{"compound": "MnGeCl₄", "space_group": "#12", "method": "rVV10", "remark": "doubtful", "me* [m_0]": 2.19}
{"compound": "Sc₃Al₅Ir₄Co₂Ni₂", "space_group": "#6", "method": "r2SCAN meta-GGA", "magnetic moment [Bohr magnetons per atom]": 0.2}
{"compound": "NdOBr", "space_group": "#129", "method": "r2SCAN meta-GGA", "volume [Å³ per atom]": 22, "measured": "volume 20.49 Å³/atom (diffraction)"}
{"compound": "Au₅Cu₄Ge", "space_group": "#123", "method": "r2SCAN meta-GGA", "remark": "without LO-TO splitting", "highest phonon wavenumber at q = 0 (without LO–TO splitting) [cm-1]": 176}
{"compound": "ZrPtSi₂", "space_group": "#63", "system": "Ga incorporated on the Si sublattice (Ga_{Si}) (3-fold site), substituted fraction x = 1/36", "method": "HISS", "average DOS within approximately ±0.4 eV of the Fermi level [states/eV per atom]": 0.184}
{"compound": "Rb2MgMnF6", "space_group": "P4/mmm", "method": "SevenNet-0+D3(BJ) (machine-learned potential)", "remark": "not the ground state", "K0 [GPa]": 62}
{"compound": "CdCN2", "space_group": "R-3m", "system": "V substituting for Cd, 25% V", "method": "DFT (PBEsol)", "remark": "doubtful", "calculated largest Eg near the Fermi energy [eV]": 1.241}
{"compound": "V₆Ge₂P", "space_group": "#157", "system": "neutral Ge-on-vanadium antisite defect (Ge_{V}) (13-fold site), 27 atoms per supercell", "method": "r2SCAN+D3(BJ)", "average DOS within approximately ±0.4 eV of the Fermi level [states/eV per atom]": 0.775}
{"compound": "Ba₂MgB₂S₆", "space_group": "#12", "system": "(100) slab, film thickness 14.9 Å", "method": "HISS+SOC", "electron affinity [eV]": 2.2}
{"compound": "Sr₃MgIn", "space_group": "#63", "system": "(001) slab, film thickness 11.5 Å", "method": "DFT-LDA", "average DOS within approximately ±0.2 eV of the Fermi level [states/eV per atom]": 0.757}
{"compound": "Au2AgZn", "space_group": "P4/mmm", "method": "r2SCAN meta-GGA", "cell parameter a [Å]": 3.017, "unit-cell edge length c [Å]": 7.250, "mass density [g/cm³]": 14.27, "average distance from each atom to its closest neighbor [Å]": 2.748, "shortest interatomic distance d_min [Å]": 2.694}
{"compound": "SrNi₄O₈", "space_group": "#166", "method": "r2SCAN meta-GGA", "average DOS within approximately ±0.4 eV of the Fermi level [states/eV per atom]": 0.494, "spin polarization near the Fermi level [%]": 50.52, "largest on-site spin moment [μB]": 1.407}